Computed values

According to PBEsol+DMFT, the (111) face of cubic Ni₈N in Fm-3m (16.4 Å film) has a computed E_g of 0.0 eV.
At the HISS level, the (11-20) surface of Ba2CaBiO6 in R-3 (12.3 Å film) shows a computed E_g of 0.0 eV.
At the r2SCAN level, hexagonal TaMo₃C₂N₂ in P-6m2 shows a computed E_g of 0.0 eV.
According to LDA, monoclinic CsSnCl₃ has a computed E_g of 2.4 eV. Experimentally, CsSnCl3 (P21/c) has an optical gap of 3.33 eV (at room temperature, by UV-visible absorption spectroscopy, on a powder).
According to HSEsol, the (110) face of eta-Mn₃N₂ (4.0 Å film) (remark: not the ground state) has a computed E_g of 0.0 eV.
According to HSE06, the (10-10) surface of NbMoSi in P-62m (6.0 Å film) has a computed E_g of 0.0 eV.
According to LAK, a sheet of SnSSe in P63mc (3 layers) has a computed E_g of 0.9 eV. Measurements on SnSSe (alloy, P-3m1) find a band gap of 1.59 eV (nanostructure, diffuse reflectance).
According to AM05, the (010) surface of Co2PtNi4 in Imm2 (3.5 Å film) has a computed E_g of 0.0 eV.
According to r2SCAN, the (010) surface of IrSbS in Pca21 (12.0 Å film) has a computed E_g of 0.4 eV.
According to HSE06, the (100) surface of MnAuO3 in P21/m (4.4 Å film) (remark: not the ground state) has a computed E_g of 3.0 eV.
At the mBEEF level, NiAg3Cu2Al8 in Pm shows a computed E_g of 0.0 eV.
At the HSE12s level, the (110) face of simple cubic Po (11.7 Å film) shows a computed E_g of 0.0 eV. Measurements on bulk Po (Pm-3m) find a band gap of 0 eV (metallic, no gap).
According to HSE06, monoclinic Ca₂WO₅ in C2 has a computed E_g of 4.6 eV.
At the HSE06 level, orthorhombic Y₉Zn₂Ga in Cmmm shows a computed E_g of 0.0 eV.
According to HSE06, monoclinic ordered BaCu₂Te₀.₇₅Se₁.₂₅ in Pm has a computed E_g of 1.5 eV.
According to HSE06, the (11-20) face of hexagonal VW₂CN₂ in P-6m2 (4.3 Å film) has a computed E_g of 0.0 eV.